DFT results

trigonal Pt3Au2 in P-3m1 was studied in EAM (force field) (remark: without LO-TO splitting), where its highest-frequency Γ mode without LO–TO splitting equals 135 1/cm.
tetragonal Sr2RuGaN in P4/mmm was studied in DFT (PBEsol), where its lowest optical-branch frequency at the BZ center (negative for an imaginary mode) equals -26.87 1/cm.
alpha-SnS (+3% biaxial strain in the (001) plane) was studied in DFT (r2SCAN), where its lowest optical-branch frequency at the BZ center (negative for an imaginary mode) equals 33.18 1/cm.
Within hybrid DFT (HSE06), tetragonal TiZnBi in I4/mmm (+3.6% shear strain between [110] and [001]) is found to have a lowest optical-branch frequency at the BZ center (negative for an imaginary mode) of 67.39 1/cm.
In experiments on Pt (Fm-3m), the volume is 15.09 Å³/atom (diffraction). cubic Pt in Fm-3m was studied in r²SCAN+rVV10, where its V/N equals 15 A^3/atom.
InAlTe3 in Cc was studied in hybrid DFT (HSE06), where its lowest optical-branch frequency at the BZ center (negative for an imaginary mode) equals 37.19 1/cm.
Experiment gives FePt (L1_0, P4/mmm) a saturation moment per atom of 1.7 μB (approximate value, magnetometry). Within DFT (LDA), orthorhombic FePt in Amm2 is found to have a net magnetic moment μ of 1.6 μB/atom.
orthorhombic W2IrCuAl2 in F222 was studied in r²SCAN+SOC, where its V/N equals 15 A^3/atom.